Computed values

Compound	Space group	System	expt.	Functional	Remark	Mean atomic volume [Å³/atom]
K2BaMo2O8	R-3m	-	-	DFT-PBEsol	-	16.9
Cs5AgI4	I4/mmm	-	-	DFT-r2SCAN	-	58.5
sodium ozonide	P2_1	under uniaxial strain of +1% in the [001] direction	unstrained NaO3 (Imm2): volume = 13.33 Å³/atom (diffraction)	DFT-HSE06	doubtful: it relaxed to a cell whose proportions differ from the given one's by over 8%	13.6
MgRh2NiC	P4/mmm	-0.8% equibiaxial strain in (110)	-	DFT-PBEsol	-	12.0